With r2SCAN, we obtain for monoclinic silver(I) carbonate (-0.8% uniaxial strain along [010]) a unit-cell edge length a of 3.175 Å, a length of lattice vector b of 9.581 Å, a c lattice constant of 4.934 Å, a mass per unit volume of 6.113 g/cm3, an avg. NN distance r_NN of 1.598 Å and a distance from oxygen to the closest atom in its first coordination shell of 1.287 Å. Experiment gives Ag2CO3 (P21/m) a = 4.852, b = 9.553, c = 3.255 Å (diffraction structure refinement, on the paper's own axes). Experiment gives unstrained Ag2CO3 (P21/m) a density of 6.077 g/cm³ (given as specific gravity).

With LAK, we obtain for D019 SnTi3 a D(E) averaged from about 0.2 eV below to about 0.2 eV above E_F of 0.919 states/eV per atom.

Calculations on cubic indium monosulfide (Fm-3m) with LDA yield a calculated E_gap of 0.00 eV. Measurements on InS (Pnnm) find a band gap of 1.9 eV (single crystal, 300 K, optical measurements).

With r2SCAN, we obtain for ZrO2 (Pnma) a cell volume per atom of 21.2 Å³/atom. Measurements on ZrO2 (P21/c) find a volume of 11.70 Å³/atom (diffraction).

Calculations on OsRuAs4 (P2/m) (+1.5% uniaxial strain along [001], other dimensions held) with PBE (remark: without LO-TO splitting) yield a highest optical phonon frequency at Γ of 294 1/cm.

With HSE06@PBE, we obtain for MgGeNP (P3m1) a calculated E_gap of 2.15 eV.

With PBE+D3(BJ), we obtain for hexagonal STeW (P-6m2) (+2% uniaxial strain along [1-100]) a strain-induced change in total energy of 3.718 meV per atom and an applied uniaxial stress (σ > 0 for tension) of 3.088 GPa.

With PBEsol, we obtain for rutile titania (P42/mnm) a cell volume per atom of 10.3 Å³/atom. In the lab, TiO2 (P42/mnm) shows a volume of 10.39 Å³/atom (300 K, diffraction).

Calculations on rhombohedral GeN2Zr (R-3m) with PBE0 yield a calculated direct gap E_g,dir of 2.465 eV.

With LDA, we obtain for h-boron nitride (+1.5% biaxial strain in the (0001) plane) a strain-induced change in total energy of 13.25 meV per atom and a mean in-plane stress (negative in compression) of 15.83 GPa.

Calculations on TiPtS4 (P2/m) with revTPSS (remark: doubtful: the gap is so narrow that the bands may be inverted) yield an electron effective mass m* of 0.42 m₀.

Calculations on rhombohedral PbS3Si (R3c) (+1% uniaxial strain along [0001]) with PBEsol yield a cell volume per atom of 26.9 Å³/atom.